compound	space group	case	expt.	theory	mean atomic volume [Å³/atom]
rhombohedral Ba4SbO6	No. 167	-	-	MACE-MPA-0 (machine-learned potential)	19.3
Hf3TiO8	Pm-3m	-	-	DFT (LDA)	10.0
rhombohedral Hf2Mn3Fe	No. 166	-	-	DFT (r2SCAN)	14.3
trigonal TiCuB	No. 164	+1.5% biaxial strain in the (0001) plane	-	PET-MAD-S 1.6 (machine-learned potential)	11.8
trigonal W2Mo2S5Te3	No. 156	-	-	PET-OMat-S+D3(BJ) (machine-learned potential)	19.7
orthorhombic ordered WSi1.5Ge0.5	No. 38	-1.2% uniaxial strain along [100]	-	DFT-PBEsol	13.7
monoclinic AgCu2S2O10	No. 12	-3% uniaxial strain along [010]	-	DFT-PBEsol	11.9
monoclinic Ta2NbRe4	No. 12	-	-	DFT-PBEsol	15.7
AgCuAu3Sn3	P3m1	-	-	PET-OMat-S (machine-learned potential)	22.0
cubic C12O12Ru4S4	No. 217	-	-	DFT (LDA)	14.7
TiAg	P4/mmm	-	volume 17.17 Å³/atom (diffraction)	rev-vdW-DF2	16.6
orthorhombic Ta2W6NbMo	No. 38	-	-	DFT-PBEsol	16.1
InGa3BAs5	R3m	-	-	DFT (r2SCAN)	22.1
rhombohedral CuIn2Bi	No. 160	+2.4% biaxial strain in the (0001) plane	-	DFT-PBEsol	24.4
orthorhombic Nb5Ni	No. 65	+2% uniaxial strain along [001]	unstrained Nb5Ni (Fd-3m): volume 16.44 Å³/atom (diffraction)	MACE-MPA-0 (machine-learned potential)	17.1
trigonal Ti3W3C4	No. 156	-	-	hybrid DFT (HSE06)	12.1
cubic CaLi2Ga	No. 225	-	-	DFT-PBEsol	19.3
monoclinic Ba2SO	No. 12	P2/m order with 25% unlike pairs	-	SevenNet-l3i5 (machine-learned potential)	26.7
hexagonal Zr6AuBi2	No. 189	-	-	hybrid DFT (HSE06)	22.8
triclinic gallium orthoniobate	No. 1	P1 order with 62% unlike pairs	GaNbO4 (C2): volume 12.59 Å³/atom (diffraction)	MACE-MPA-0 (machine-learned potential)	13.1
orthorhombic CoPd5	No. 65	-	-	DFT-PBEsol	14.0
tetragonal SrPbW2Se8	No. 82	-	-	hybrid DFT (HSE06)	29.9
triclinic C12H4I4O2S4	No. 2	-	volume 17.76 Å³/atom (300 K, diffraction)	r2SCAN+D3(BJ)	16.9
rhombohedral MgLa2TaO6	No. 148	-	-	DFT-PBEsol	12.5
CoAg3Sn4	P-3m1	-	-	r2SCAN+rVV10	20.9
Zr3S4Te2	P3m1	-	-	rev-vdW-DF2	24.9
orthorhombic Cu2PbSeTe2	No. 36	-	-	DFT (r2SCAN)	28.1
orthorhombic IrTi7	No. 69	-	-	DFT-PBEsol	16.0
rhombohedral Ba4Pd4Li3CuZn4	No. 160	-	-	PET-OMat-S (machine-learned potential)	24.8
rhombohedral Co2CrGaO6	No. 146	-0.8% biaxial strain in the (0001) plane	-	DFT-PBEsol	8.9
cubic Ga4AsBi3	No. 215	-	-	SCAN	29.4
tetragonal K2TeBrCl5	No. 107	-2.4% uniaxial strain along [100]	-	DFT-PBEsol	28.6